Calculated properties

Within DFT-PBE, a nitrogen atom occupying an oxygen lattice site (NO) (3-fold site) in Zr2HfGeO8 (space group #82) (1 in 16) (remark: doubtful: it includes the strain energy of another functional's geometry) is found to have an energy of substitution of 5.25 eV. A 2D sheet of Bi2Br3Cl3 was studied in optB88-vdW (remark: doubtful), where its electron affinity χ equals 4.55 eV. The (010) surface plane of Ba3P4 (space group #43) (13.8 Å film) was studied in PBE+D4, where its computed minimum direct band gap equals 0.576 eV. Within DFT-PBE, InSc3Al2N6 (space group #8) is found to have an average bond length from Sc to its 4 closest atoms of 2.104 angstrom. Within HSE06@PBE, a 2D sheet of 4H-SnS2 (2 layers) is found to have a computed minimum direct band gap of 2.450 eV. As measured, bulk SnS2 (CdI2 type, P-3m1) has a smallest direct gap of 2.88 eV (single crystal, forbidden direct transitions, optical absorption). Within DFT (LDA), FeIrCo12 (space group R-3) is found to have a net spin moment of 1.47 μ_B/atom. Within DFT-PBEsol, CuInTe2 (space group I-42d) is found to have a c44 of 28.22 GPa, a νH of 0.320, a longitudinal sound speed in the polycrystalline material of 3.583 km s⁻¹, a S-wave velocity of the polycrystalline material of 1.844 km s⁻¹ and a ΘD (elastic) of 198.8 K. As measured, it has a Poisson's ratio of 0.313, a longitudinal speed of sound of 3.516 km/s (polycrystal, 295 K, ultrasonic pulse-echo), a transverse speed of sound of 1.85 km/s (at room temperature, by ultrasonic pulse-echo, on a polycrystal) and a Debye temperature of 191.4 K (low-temperature limit). Within DFT-PBE, BaCoMnGe2 (space group #43) (remark: doubtful) is found to have a formation energy from the elements of -0.27 eV/atom. Within DFT-PBE, the (001) surface plane of Mo (9.5 Å film) is found to have a work function Φ of 3.83 eV. Experimentally, the (001) surface of Mo (Im-3m) has a work function of 4.5 eV (single crystal, (001) face, thermionic emission). A zinc atom occupying a gold lattice site (ZnAu) in AuAg (space group #166) (25% Zn) was studied in DFT (LDA), where its N(E) within ~0.4 eV of EF equals 0.299 states/eV per atom. Within MACE-MPA-0 (machine-learned potential), RbGdSe2 (space group #166) is found to have a formation energy from the elements of -1.77 eV/atom. Co3AlFe2 (space group #164) was studied in EAM (force field), where its incompressibility equals 163 GPa.